We ran GGA-PBEsol on full-Heusler Fe2MnSi (-1.6% biaxial strain in the (110) plane) and found that its cell volume per atom is 10 Å³ per atom. Measurements on unstrained Fe2MnSi (Fm-3m) find a volume of 10.92 Å³/atom (diffraction).

We ran r²SCAN on chalcopyrite-type CuN2P (-1.6% biaxial strain in the (110) plane) and found that its ΔE vs. the undeformed cell is 6.667 meV per atom and its mean in-plane stress (negative in compression) is -7.083 GPa.

We ran LDA on Ca3GeS4 in Pmm2, No. 25 (remark: without LO-TO splitting) and found that its highest optical phonon frequency at Γ is 299 cm^-1.

When As2HgNa2Rb2 in R-3m, No. 166 is calculated with r²SCAN, the lowest ω_opt(Γ) (< 0 if imaginary) is 28.28 cm^-1.

When Cd5MgS4SeTe in Pm, No. 6 is calculated with PET-OMAD-S (machine-learned potential), the cell volume per atom is 26 Å³ per atom.

We ran SG4 on InAl3P4 in P3m1 and found that its cell volume per atom is 21 Å³ per atom.

When ordered Ga0.75Al0.25P0.25As0.75 in Pmm2, No. 25 (+3% biaxial strain in the (001) plane) is calculated with r²SCAN (remark: doubtful), the ε(0) is 13.

We ran MS1 on Ru2PtNi in P4mm and found that its cell volume per atom is 13 Å³ per atom.